With PBE, we obtain for the (10-10) surface of YNiAl (space group P-62m) (6.0 Å film) a theoretical bandgap of 0.00 eV.
With PBE, we obtain for neutral antisite Ge on the Ga sublattice (next to 9 Ga and 3 Ge) in Ga3Ge2 (space group R-3m, rhombohedral) (35-atom cell) an electronic density of states near the Fermi level (within about 0.4 eV) of 0.439 states/eV per atom.
Calculations on Si at the C position (site 3 of 3) in NbTi3C4 (space group Pmmm, orthorhombic) (1 in 16) with PBE yield an electronic density of states near the Fermi level (within about 0.4 eV) of 0.278 states/eV per atom.
Calculations on Sn2PbS3(10-10) surface (space group P-3m1, trigonal) (14.5 Å film) with optB86b-vdW (remark: doubtful: it includes the strain energy of another functional's geometry) yield a surface energy per unit area of 0.51 J/m².
Calculations on a (100) slab of HfO2 (hafnium oxide) (about 9 Å thick) with PBE yield a valence band maximum below the vacuum level of 5.03 eV.
With PBE, we obtain for Co2Si-type distrontium germanide(110) surface (6.6 Å film) a theoretical bandgap of 0.00 eV.
With PBE, we obtain for ordered PtGe0.5Si0.5(100) surface (space group Pmn21, orthorhombic) (3.6 Å film) (remark: doubtful) a workfunction of 4.89 eV.
With HSE06@PBE, we obtain for a two-dimensional (2D) nanosheet of α-tin selenide (space group Pnma, orthorhombic) (4 layers) an electron affinity χ of 3.51 eV. As measured, SnSe (orthorhombic (GeS-type, Pnma)) has an electron affinity of 4.03 eV ((100) face, photoemission plus optical absorption).
With PET-MAD-S 1.6 (machine-learned potential), we obtain for Mg3Au (space group P63/mmc, hexagonal) a V/N of 19.9 Å3/atom. In the lab, Mg3Au (P63/mmc) shows a volume of 19.72 Å³/atom (diffraction).
Calculations on Al4B2O (space group Cm, monoclinic) with MACE-MPA-0 (machine-learned potential) yield an incompressibility of 77 GPa.
With PBE, we obtain for CuInS2 (copper indium sulfide) (space group Ama2, orthorhombic) (remark: doubtful: it includes the strain energy of another functional's geometry) a formation energy per atom of -0.46 eV/atom. As measured, CuInS2 (I-42d) has a formation enthalpy of -221.7 kJ/mol.
Calculations on alpha-Sr2VO4(001) surface (6.3 Å film) with r2SCAN yield a net magnetization of 0.14 μB per atom.
With LAK, we obtain for CuPt-ordered In0.5Ga0.5Sb(11-20) surface (space group R3m, rhombohedral) (11.4 Å film) a valence band maximum below the vacuum level of 4.69 eV.
Calculations on a neutral vacant Si site in seifertite (silica) (space group Pbcn, orthorhombic) (24-atom cell) with PBE yield a total spin moment per cell of 4 Bohr magnetons and a largest local spin magnetic moment μ_spin of 0.455 Bohr magnetons.
With r2SCAN+rVV10, we obtain for ordered Sr0.5Ca0.5HfO3 (space group I-42m, tetragonal) a theoretical bandgap of 4.73 eV.
Calculations on B1 silver chloride(001) surface (5.6 Å film) with PBEsol yield a theoretical bandgap of 1.29 eV. Measurements on bulk AgCl (Fm-3m) find a band gap of 3.2 eV (298 K).
With LDA, we obtain for a two-dimensional (2D) nanosheet of CdPSe3 (space group R-3, rhombohedral) (2 layers) a theoretical bandgap of 1.31 eV. When bulk CdPSe3 (R-3) is measured, the band gap is 2.29 eV.
Calculations on a two-dimensional (2D) nanosheet of InBiBr6 with PBE+D3 (remark: doubtful: the cell and its end members may not have kept one structure) yield an E_mix (reference: BiBr3 and InBr3 sheets of the same type) of -1.046 meV atom⁻¹.
Calculations on the (110) surface of WMoGe4 (space group Cmme) (8.1 Å film) with PBE yield an electronic density of states near the Fermi level (within about 0.2 eV) of 0.515 states/eV per atom.
With PET-MAD-S 1.6 (machine-learned potential), we obtain for Al at the Ga position in PtInGa (space group F-43m, cubic) (1 in 8) a substitutional energy of -0.36 eV.
Calculations on a (010) film of Ba2GeSi (about 8 Å thick (on the ordered crystal's own axes)) with PBE yield an electronic density of states near the Fermi level (within about 0.2 eV) of 0.865 states/eV per atom.
Calculations on N at the O position in CdFeO2 (space group R-3m, rhombohedral) (12.5% N) with PBE yield an electronic density of states near the Fermi level (within about 0.4 eV) of 0.570 states/eV per atom, a degree of spin polarisation around EF of -84.51 %, a total spin moment per cell of 17.12 Bohr magnetons and a largest local spin magnetic moment μ_spin of 3.694 Bohr magnetons.
Calculations on neutral antisite Zn on the Cd sublattice (site 2 of 2) in ordered Cd0.4Zn0.6S0.8Se0.2 (space group Cm, monoclinic) (30-atom cell) with HSE06@PBE yield a theoretical largest energy gap near the Fermi level of 2.157 eV and a theoretical occupied-unoccupied gap of 2.157 eV.
With r2SCAN, we obtain for a neutral vacant Cd site (next to 3 S and 1 Se) in ordered CdS0.5Se0.5 (space group P3m1, trigonal) (32-atom cell, from the pure elements) an energy of formation of 4.32 eV.
Calculations on Mn3Ir(0001) surface (space group P63/mmc, hexagonal) (7.9 Å film) with r2SCAN (remark: doubtful) yield a surface energy per unit area of 2.86 J/m².
Calculations on Ir at the Pt position in orthorhombic platinum silicide (1 in 16) with PBE yield an electronic density of states near the Fermi level (within about 0.4 eV) of 0.243 states/eV per atom.
Calculations on P at the S position (site 1 of 3) in ordered WS1.5Se0.5 (space group P3m1, trigonal) (8.33% P) with PBE+D3(BJ) yield a unit-cell parameter a of 3.192 angstrom, a lattice parameter c of 12.13 angstrom, an average nearest-neighbor distance at the 3-coordinate dopant site of 2.408 angstrom and a per-atom volume change ΔV/V0 of -0.622 %.
Calculations on a neutral H interstitial defect in ordered Ga0.5Al0.5As (space group Cm, monoclinic) (32-atom cell) with r2SCAN yield a largest displacement of a host atom of 0.385 angstrom.
Calculations on the (100) surface of Ca4AsSbO (space group I4mm) (9.1 Å film) with PBEsol yield a surface energy per unit area of 0.85 J/m².
With r2SCAN+D3(BJ)-ATM, we obtain for a neutral native O interstitial in Ba2BiTaO6 (space group Pm, monoclinic) (30-atom cell, from the pure elements) (remark: doubtful: it includes the strain energy of another functional's geometry) an energy of formation of -1.34 eV.
Calculations on HInO2 (space group Pmn21, orthorhombic) with r2SCAN+rVV10 yield a formation energy per atom of -1.63 eV/atom.
Calculations on Rb2BiSbAl2O7 (space group P3m1, trigonal) with PBE yield a mass density of 4.426 g/cm3, a mean NN distance of 2.014 angstrom, a unit-cell parameter a of 5.799 angstrom, a lattice parameter c of 8.601 angstrom, an average bond length from Sb to its 3 closest atoms of 1.977 angstrom and an average bond length from Bi to its 3 closest atoms of 2.079 angstrom.